| crystal | symmetry | case | expt. | functional | remark | result |
|---|---|---|---|---|---|---|
| Ge5SiN8 | I-4 | +1% biaxial strain in the (001) plane | - | DFT (PBEsol) | - | volume 11.1 Å³ per atom |
| Ca2PbZrO6 | Fm-3m | - | - | DFT (PBEsol) | - | density 5.544 g/cm³; mean distance to the nearest neighbour 2.224 Å; lattice constant a 8.285 Å; mean distance from the Ca site to its 12 nearest neighbours 2.929 Å |
| thenardite (anhydrous sodium sulfate) | Fddd | +4.5% biaxial strain in the (001) plane | - | RPBE | doubtful | hole mass (harmonic mean over directions) 7.369 m_e |
| hexagonal close-packed elemental tantalum | - | - | - | PET-OMAD-S (machine-learned potential) | without LO-TO splitting | highest zone-center phonon 224 cm⁻¹ |
| TaSi2CGe2 | Cm | - | - | DFT (PBE) | doubtful | density of states within about 0.2 eV of the Fermi level 0.446 states/eV per atom |
| ordered Hf0.5Zr0.5GeO4 | I-4m2 | - | - | DFT (PBEsol) | - | lattice constant a 6.678 Å; lattice constant c 6.253 Å; density 6.467 g/cm³; mean distance to the nearest neighbour 1.811 Å; shortest distance from Ge to its first shell of neighbours 1.749 Å; longest distance from Ge to its first shell of neighbours 1.751 Å |
| Ag3CuIn4 | Pmm2 | +0.75% biaxial strain in the (001) plane | - | DFT (r2SCAN) | - | longest distance from In to its first shell of neighbours 3.362 Å; strain normal to the (001) plane -1.421 % |
| monoclinic potassium hexabromostannate(IV) | - | - | a = 7.435, b = 7.437 Å (single crystal, single-crystal X-ray diffraction, on the paper's own axes); K2SnBr6 (phase not stated): density = 3.783 g/cm³ | DFT (r2SCAN) | - | lattice constant a 7.456 Å; lattice constant b 7.698 Å; lattice constant c 12.86 Å; density 3.711 g/cm³; mean distance to the nearest neighbour 2.787 Å; β of the conventional cell 124.9 ° |
| hcp Fe | P63/mmc | - | - | DFT (PBE) | - | lowest optical phonon at the zone centre (negative if imaginary) 238.3 cm⁻¹ |
| CoPt3Cu3 | Imm2 | - | - | DFT (PBE) | - | density of states within about 0.2 eV of the Fermi level 1.134 states/eV per atom; spin polarisation near the Fermi level -40.77 %; largest spin moment on one atom 1.791 μB |
| Pb2SnTiSe6 | Pmm2 | - | - | SevenNet-0 (machine-learned potential) | - | formation energy -0.58 eV per atom |
| BaSrSnPbO6 | Pmm2 | - | - | DFT (PBEsol) | - | density of states within about 0.2 eV of the Fermi level 0.059 states/eV per atom |